formula, case, experiment, method, calculated smallest direct gap [eV]
baddeleyite (ZrO₂), uniaxially strained by +1% along [001], "unstrained ZrO2 (monoclinic, P21/c): smallest direct gap 5.3 eV (electron energy loss spectroscopy)", PBE, 3.637